{"compound": "(112̄0) trigonal InAl₂Sb₃ surface", "space_group": "P3m1", "system": "d_slab = 6.7 Å", "method": "PBE", "electron affinity [eV]": 4.64}
{"compound": "monoclinic Cs₄BiNbBr₄Cl₈", "space_group": "C2/m", "method": "PBE", "formation energy [eV per atom]": -1.56}
{"compound": "cubic Ru", "space_group": "Fm3̄m", "method": "PET-OMAD-S (machine-learned potential)", "volume [Å³ per atom]": 13.4, "experiment": "Ru (P63/mmc): volume 13.55 Å³/atom (diffraction)"}
{"compound": "monoclinic Pb₃ZrTi₂O₉", "space_group": "Pm", "system": "Nb-on-Ti substitution (Nb_Ti) (5-fold site), sublattice concentration 1/4", "method": "PBEsol", "remark": "doubtful", "net spin moment of the cell [μB]": 0.332, "largest spin moment on one atom [μB]": 0.084}
{"compound": "(100) B19 MoPt surface", "system": "d_slab = 11.3 Å", "method": "PET-MAD-S 1.6 (machine-learned potential)", "surface energy [J/m²]": 2.52}
{"compound": "monoclinic HfSn₃S₄Se₄", "space_group": "Pm", "system": "two-dimensional (2D) nanosheet, layer count 1", "method": "PBE", "remark": "doubtful", "electron affinity [eV]": 5.61}
{"compound": "NbMo5", "space_group": "Cmmm", "system": "(010) surface, 6.7 Å film", "method": "PBE", "remark": "doubtful: it includes the strain energy of another functional's geometry", "surface energy [J/m²]": 2.75}
{"compound": "tetragonal C", "space_group": "I4₁/amd", "system": "O at a substitutional site (O_C), doped at 1 in 32, biaxially strained by -1% in the (001) plane", "method": "HSE06@PBE", "calculated widest gap near the Fermi level [eV]": 1.979, "calculated gap between filled and empty levels [eV]": 1.582, "experiment": "undoped C (phase not stated): band gap 5.5 eV (293 K, insulating carbon)"}